First-principles data

MgMoNaO6Sc [P21] | DFT-r2SCAN | calculated Eg: 3.11 eV
BaLu2Te4 [Pnma] | DFT-HSE06 | calculated Eg: 1.40 eV
HoFe2B2 [I4/mmm] | r2SCAN+rVV10 (remark: 4f levels left out) | calculated Eg: 0.00 eV
AsCoNa [P4/nmm] | r2SCAN+rVV10 | calculated Eg: 0.00 eV
MgTe3Zn2 [Cmc21] | DFT-HSE06 | calculated Eg: 2.61 eV
Tb2SeS2 [Pnma] | an optimally tuned hybrid (remark: 4f levels left out) | calculated Eg: 1.55 eV
CaF10Mn2 [C2] | DFT-HSE06 | calculated Eg: 4.05 eV
O5Sc2Ti [Pnma] | DFT-r2SCAN | calculated Eg: 2.89 eV
KGdS2 [R-3m] | DFT-r2SCAN | calculated Eg: 2.75 eV [experimental value: KGdS2 (R-3m): band gap 3.76 eV (doped, band edge in photoluminescence excitation)]
MnU [Fd-3m] | DFT-PBEsol | calculated Eg: 0.00 eV
La2O4Sr [Pnma] | DFT-HSE06 | calculated Eg: 4.78 eV
GaLiS4Zn2 [I-42m] | DFT-HSE06 | calculated Eg: 3.75 eV